r2SCAN+U gives Mn3B2O6 [Cc, no. 9] a formation energy per atom of -2.3 eV per atom.
HSEsol predicts that TaCsCl6 [P6_3mc, no. 186] has a cell volume per atom of 35 Å³ per atom.
r²SCAN predicts that SnCuCa [Imm2, no. 44] has an upper d-band edge (occupied states) of -2.33 eV.
r²SCAN predicts that Co4MnSe4 [P-42m] has a density ρ of 5.77 g/cc, an energy above the lowest-energy combination of other phases of 145 meV atom⁻¹, an atomisation energy per atom of 3.85 eV per atom and a DOS at EF of 0.45 per eV per atom.
r²SCAN predicts that Y2WMoN6 [Pc] has a cell volume per atom of 12 Å³ per atom.
rev-vdW-DF2 predicts that Cd2TeSe [R3m, no. 160] has a cell volume per atom of 32 Å³ per atom.
r²SCAN gives ZnBeEu2Si2 [Pmmn, no. 59] a bulk modulus K of 63 GPa.
r2SCAN+U predicts that MoMn2NiO6 [R3, no. 146] has a formation energy per atom of -1.8 eV per atom.
r²SCAN predicts that CuNiSi [P-62m, no. 189] has a calculated energy gap of 0.0 eV.
When PrNiO3 (Pnma) is measured, the volume is 11.11 Å³/atom (diffraction). HSE06 predicts that PrNiO3 [P21/c] has a cell volume per atom of 11 Å³ per atom.
r²SCAN gives HfNa2O3 [C2/m, no. 12] a calculated Eg^dir of 5.45 eV.
HSE06 gives elpasolite LuNaCs2Br6 a cell volume per atom of 37 Å³ per atom.